Simulation summary

formula, symmetry, system, functional, remark, result, observed
PdNa2O2, "Cmc2_1, #36", -, PBEsol, -, static dielectric constant κ 9.0, -
orthorhombic OsB2, Pmmn, +1% biaxial strain in the (001) plane, HSE06, -, volume 9.2 A^3/atom, unstrained OsB2 (Pmmn): volume 9.14 Å³/atom (diffraction)
BaSbAsO6, "P312, #149", -, TPSS, doubtful, harmonic mean of the directional hole effective masses 3.545 m_0, -
SnGe, P-6m2, -, HSE06, -, computed band gap 0.00 eV, -
IrNbTaTi, "F-43m, #216", -1% isotropic strain within the (001) plane, PET-MAD-S 1.6 (machine-learned potential), -, energy difference ΔE with respect to the unstrained lattice 3.077 meV per atom; ⟨σ∥⟩ (tension positive) -3.032 GPa, -
Bi3ScLu5Te3, "Cm, #8", -, r2SCAN, -, volume 28.3 A^3/atom, -
CoAg3, "I4/mmm, #139", -, PET-OMat-S (machine-learned potential), not the ground state, lowest zone-center optical phonon frequency (negative if imaginary) 110.2 1/cm, -
Cr7Nb, "I4/mmm, #139", -, PBEsol, -, K0 260 GPa, -
AlCs2H5, "P4/mmm, #123", -, HSE12, -, computed band gap 3.46 eV, -
La2Cu2GeSn, P-6m2, -, PBEsol, "doubtful: the average over energy may be far from the value at the Fermi level itself, and can even change the other way", DOS near EF (about ±0.2 eV) 0.400 states/eV per atom, -
CsLiSnS2, C2/m, -, PET-OMAD-S (machine-learned potential), -, K0 19 GPa, -
RhAgF4, "Cmmm, #65", -, SevenNet-l3i5+D3(BJ) (machine-learned potential), -, ΔEf -1.34 eV per atom, -